HSE06 hybrid DFT gives GaI$_3$Rb in P2$_1$/c a theoretical least direct gap of 3.48 eV.

r²SCAN+rVV10 predicts that AuSbSe in Pca2$_1$ has a theoretical least direct gap of 0.67 eV.

r²SCANh gives Mo2O3 in R-3c a theoretical least direct gap of 0.20 eV and a density of 7.44 g/cm³.

HSE06 hybrid DFT gives CH$_2$ON$_4$ in P4$_1$2$_1$2 a theoretical least direct gap of 5.94 eV.

r²SCANh predicts that B$_5$H$_2$K$_3$O$_{10}$ in C2 has a theoretical least direct gap of 5.96 eV, a density of 2.37 g/cm³ and an energy above competing phases of 28 meV/atom.

HSE06 hybrid DFT gives PbIn2S4 in Pnma a theoretical least direct gap of 2.46 eV.

HSE06 hybrid DFT gives BiCo$_2$O$_6$ in P$\bar{3}$1m a theoretical least direct gap of 0.80 eV, a density of 7.77 g/cm³ and an energy above competing phases of 213 meV/atom.

HSE06 hybrid DFT gives AsKTe$_2$ in C2 a theoretical least direct gap of 1.43 eV.

HSE06+D3 predicts that MoTe$_2$ in R3m has a theoretical least direct gap of 1.66 eV, a theoretical band gap with spin-orbit coupling of 0.88 eV, a density of 8.43 g/cm³ and an energy above competing phases of 8 meV/atom. Experiment gives MoTe2 (P63/mmc) a smallest direct gap of 1.06 eV (roughly, as the A exciton's energy, at an unstated temperature, by spectroscopic ellipsometry, on exfoliated multilayer flakes), a band gap of 1.0 eV (single crystal, resistivity versus temperature) and a density of 7.7 g/cm³.

HSE06 hybrid DFT predicts that BaMg$_2$S$_3$ in Immm has a theoretical least direct gap of 3.31 eV, a density of 3.39 g/cm³ and an energy above competing phases of 25 meV/atom.

HSE06 hybrid DFT predicts that Ca$_5$N$_6$Si$_2$ in C2/c has a theoretical least direct gap of 3.54 eV.

HSE06 hybrid DFT predicts that Gd3AlO6 in Cmc21 has a theoretical least direct gap of 5.93 eV and a theoretical band gap with spin-orbit coupling of 5.78 eV.